First-principles data

At the r2SCAN level, YTaO4 (P-4m2) (remark: doubtful: it includes the strain energy of another functional's geometry) shows a ΔE$_f$ of -3.36 eV atom⁻¹. In the lab, YTaO4 (M' monoclinic, P2/c) shows a formation enthalpy of -3.571 eV/atom (powder, 298 K, oxide melt solution calorimetry with literature oxide enthalpies).